Simulation summary

According to PBEsol, a (100)-oriented ScLa2Mg5 surface [I4/mmm] (7.5 Å thick film) (remark: doubtful: the cell's symmetry or starting geometry may have kept it from a lower structure) has an electronic DOS in a window of about ±0.2 eV centered on the Fermi energy of 1.276 states/eV per atom. According to MS-B86bl, a (001)-oriented AlTi surface [I4_1/amd] (8.7 Å thick film) (remark: doubtful: it includes the strain energy of another functional's geometry) has a surface energy γ of 1.74 J m⁻². At the HSE12s level, a neutral vacancy on the Mg sublattice (next to 1 Ca, 10 Mg and 1 Zr) in ZrMg14Ca [P-6m2] (32-atom supercell) (remark: doubtful) shows an electronic DOS in a window of about ±0.4 eV centered on the Fermi energy of 0.460 states/eV per atom. At the r²SCAN level, Nb substituting for Ti in TiMoMn4 [F-43m] (1 in 4) shows an electronic DOS in a window of about ±0.4 eV centered on the Fermi energy of 1.335 states/eV per atom. At the HSE06+D3 level, O1-NiO2 shows a theoretical largest gap near EF of 2.686 eV and a theoretical gap between the highest occupied and lowest unoccupied levels of 2.686 eV. At the GW (G₀W₀@r2SCAN) level, a Br substitutional on Cl (1-fold site) in diaboleite (H4Pb2CuO4Cl2) (1 of 4 replaced) shows a theoretical largest gap near EF of 3.466 eV and a theoretical gap between the highest occupied and lowest unoccupied levels of 3.466 eV. At the r²SCAN level, LaFeSi3 [I4mm] shows an enthalpy of formation of -0.47 eV per atom. According to LDA (VWN), CdZnZr4O [P-1] (remark: doubtful: it includes the strain energy of another functional's geometry) has an energy of mixing ΔE_mix (reference states: Zr4Zn2O and Zr4Cd2O, both in space group C2/m) of 17.18 meV/atom. At the r2SCAN+D3(BJ)-ATM level, a (101)-oriented AlAu5Mg4 surface [P4/mmm] (12.7 Å thick film) shows an E_vac − EF of 3.89 eV. According to EV93, a (100)-oriented MgRb2CsBr5 surface [Immm] (7.9 Å thick film) has an electron affinity (EA) of 2.05 eV. At the r²SCAN level, In3Pt4Sc [C2/m] (remark: doubtful: the cells may differ in a second way, such as a distortion that only some of them made, so their differences needn't come from the stated change) shows a length of lattice vector a of 8.680 Å, a unit cell dimension b of 4.303 Å and a unit cell dimension c of 8.413 Å. According to PBEsol, a (11-20)-oriented Hf2CN4 surface [P-3m1] (3.5 Å thick film) has a theoretical smallest valence-to-conduction band gap at the same k-point of 1.593 eV. According to HSE06, the (100) surface of CaCu2GeS4 [I-42m] (11.6 Å film) has a theoretical VBM–CBM gap of 2.36 eV. According to TASK, KCaAs [P4/nmm] has a theoretical largest gap near EF of 3.433 eV and a theoretical gap between the highest occupied and lowest unoccupied levels of 3.433 eV. At the PBEsol+U level, a (010)-oriented VNbO5 surface [P2_1/m] (5.5 Å thick film) shows a theoretical smallest valence-to-conduction band gap at the same k-point of 2.549 eV. According to PBEsol, a Cu substitutional on Ir in L12 Ir3Ta (1 of 24 replaced) has a length of lattice vector a of 3.879 Å, a mean dopant–neighbour distance over the 12 closest atoms of 2.741 Å and a ΔV_atom/V_atom of -0.343 %. According to PBEsol, GaZn3Cu [Cmcm] has a volume of 14.1 Å³ per atom. At the HSE12s level, AgHS [Ama2] shows a theoretical smallest valence-to-conduction band gap at the same k-point of 2.195 eV. At the r²SCAN level, neutral Ru on the Ga site in GaNiRuMn [F-43m] (32-atom supercell) shows an electronic DOS in a window of about ±0.4 eV centered on the Fermi energy of 0.479 states/eV per atom, a DOS spin polarization near EF of 59.85 %, a cell spin magnetic moment of 37.02 μB and a highest spin magnetic moment among all atomic sites of 3.613 μB. At the HSE06 level, Ta substituting for Sr (17-fold site) in Sr3Zn11 [Immm] (11.1% Ta) shows an electronic DOS in a window of about ±0.4 eV centered on the Fermi energy of 0.348 states/eV per atom. According to MACE-MPA-0 (machine-learned potential), Sc8Cd3Ag [C2/m] has a volume of 23.2 Å³ per atom. According to r²SCAN, cubic perovskite CdCsBr3 [Pm-3m] has a length of lattice vector a of 5.545 Å, a density of 4.724 g/cm^3, a mean NN distance of 3.002 Å and an average distance between Br and its 2 nearest neighbours of 2.773 Å. Experiment gives CdCsBr3 (Pm-3m) a = 5.33 Å (diffraction). Experiment gives CdCsBr3 (hexagonal, P63/mmc) a density of 4.77 g/cm³. At the r²SCAN level, a (100) film of YPd2Au8 (about 7 Å thick (on the ordered crystal's own axes), with Cu for the outermost Au) (remark: doubtful) shows an electronic DOS in a window of about ±0.2 eV centered on the Fermi energy of 0.391 states/eV per atom. According to HSE12s, NbIrZn [P-62m] has an electronic DOS in a window of about ±0.4 eV centered on the Fermi energy of 0.594 states/eV per atom. At the vdW-DF2 level, neutral H in an interstitial position in Ga2Pt9Y [P4/mmm] (24 atoms per supercell, pure elements as reference) (remark: doubtful: it includes the strain energy of another functional's geometry) shows a formation enthalpy of 0.97 eV. At the HSE06 level, a (100)-oriented InCo2Ti2 surface [P4/mbm] (10.5 Å thick film) (remark: doubtful: it includes the strain energy of another functional's geometry) shows a surface energy γ of 1.97 J m⁻². At the HSE06 level, a neutral Cl vacancy (site 2 of 2) in Mn2Cl2BrI [Cm] (24-atom cell, from the pure elements) (remark: doubtful: it includes the strain energy of another functional's geometry) shows a formation enthalpy of 4.05 eV. At the PBEsol level, a P substitutional on S in Ti2S3 [R-3] (1 of 18 replaced) shows a ΔE_sub of 1.38 eV. According to r²SCAN, the (010) surface of Sr2Ir2Sn [C2/c] (9.1 Å film) has a theoretical VBM–CBM gap of 0.00 eV. According to PET-OMat-S (machine-learned potential), CdBa2P2 [Ibam] has a bulk modulus B0 of 40 GPa. According to r2SCAN+D3(BJ), a sheet of SnCdSeTe [R3m] (number of layers: 1) has a mean NN distance of 2.762 Å, a z_max − z_min of the atomic positions of 5.110 Å and a length of lattice vector a of 4.385 Å. According to r2SCAN+D3(BJ), a sheet of ZnPS3 [R-3] (4-layer stack) has a valence band maximum below the vacuum level of 6.34 eV.